First-principles data

Compound & Symmetry & System & Method & Remark & Result & measured \\
\hline
SrCdF$_4$ & R-3m & at 4 gigapascals & PBE0@PBE & - & theoretical energy band gap 7.24 eV & - \\
MgCdHgTe$_3$ & P3m1 & - & GGA-PBEsol & - & unit-cell parameter a 4.593 Å; lattice parameter c 11.19 Å; mass density 5.850 g/cm^3; mean nearest-neighbour distance 2.803 Å & - \\
KNaSe & P4/nmm & - & GGA-PBEsol & - & ε(0) 6.7 & - \\
YInN$_2$ & R-3m & - & GGA-PBE & - & mean atomic volume 13.9 Å3/atom & - \\
InGa3S4 & P3m1 & - & PBEsol+D3(BJ) & doubtful: it includes the strain energy of another functional's geometry & ΔH$_f$ -0.68 eV atom⁻¹ & - \\
GeSi$_3$C$_3$Sn & P3m1 & [11-20] axis strained uniaxially by +1.6% & GGA-PBE & - & mean atomic volume 14.4 Å3/atom & - \\
SnZnO2 & R3m & - & DFT-LDA & doubtful: the result may owe much to the strain of another method's geometry & theoretical energy band gap 0.00 eV & - \\
CoPdGe$_2$ & P2$_1$ & - & GGA-PBE & doubtful: it includes the strain energy of another functional's geometry & ΔH$_f$ -0.18 eV atom⁻¹ & - \\
ilmenite MnNiO$_3$ & R-3 & - & r²SCAN & - & largest local spin magnetic moment μ$_{spin}$ 2.830 Bohr magnetons & ordered moment 2.2 μB (for Mn, neutron diffraction) \\
Au (gold) & - & - & EAM (force field) & - & bulk modulus K 146 GPa & bulk modulus 173 GPa (fcc) \\
ordered PbS$_{0.5}$Se$_{0.5}$ & P4/nmm & - & GGA-PBEsol & - & mean atomic volume 27.1 Å3/atom & - \\
CuAu-ordered Ga$_{0.5}$Al$_{0.5}$As & - & - & GW (G0W0@PBE) & - & theoretical energy band gap 1.77 eV & - \\
Hf$_4$Zr$_2$CS$_5$ & Cm & - & r²SCAN & doubtful & ΔH$_f$ -1.48 eV atom⁻¹ & - \\
MgY$_2$Ge$_2$ & P4/mbm & - & LAK & doubtful: it includes the strain energy of another functional's geometry & ΔH$_f$ -0.77 eV atom⁻¹ & - \\
KScZr$_2$O$_6$ & Pmm2 & - & r²SCAN & - & theoretical smallest direct gap 3.922 eV & - \\
IrMoO$_5$ & Amm2 & - & GGA-PBEsol & - & density of electronic states g(E) within roughly 0.2 eV on either side of the Fermi level 0.267 states/eV per atom & - \\
RbB$_3$C$_5$ & Amm2 & same cell size and shape as CsB$_3$C$_5$ & GGA-PBEsol & - & density of electronic states g(E) within roughly 0.2 eV on either side of the Fermi level 0.178 states/eV per atom & - \\
HfPt$_3$Se$_8$ & - & 2D form, in-plane strain: +1.6%, biaxial & GGA-PBE & - & E$_{vac}$ − E$_{VBM}$ 5.59 eV & - \\
HfSnS2Te2 & P3m1 & -0.5% biaxial strain in the (0001) plane & optB88-vdW & - & density of electronic states g(E) within roughly 0.2 eV on either side of the Fermi level 0.279 states/eV per atom & - \\
TiNb$_2$N$_3$ & I4/mmm & [110] axis strained uniaxially by -2% & GGA-PBE & - & density of electronic states g(E) within roughly 0.2 eV on either side of the Fermi level 0.462 states/eV per atom; total energy per atom referenced to zero strain 8.945 meV per atom; stress along the uniaxial loading direction (positive for tension) -13.80 GPa & - \\
CoCuAl$_2$ & P4/mmm & [100] axis strained uniaxially by -1.5% & GGA-PBE & - & net spin moment 0.12 μB/atom & - \\
Pb$_2$FeTaO$_6$ (lead ferrotantalate) & Fm-3m & spins antiparallel between neighbouring (001) planes & GGA-PBEsol & - & largest local spin magnetic moment μ$_{spin}$ 3.762 Bohr magnetons; energy relative to the ferromagnetically initialized state -82.39 meV per Fe atom & Pb2FeTaO6 (alloy, R3m): ordered moment 3.08 μB (for Fe, 10 K, neutron powder diffraction) \\
SnBiSbSe$_4$ & R3m & - & B3PW91 & doubtful: the step to a band edge, which was taken from another method's bands, may not hold here & theoretical smallest direct gap 0.350 eV & - \\
Ti$_2$TaRu$_3$ & P4/mmm & - & GGA-PBE & - & unit-cell parameter a 3.104 Å; lattice parameter c 9.372 Å; mass density 10.67 g/cm^3; mean nearest-neighbour distance 2.684 Å & - \\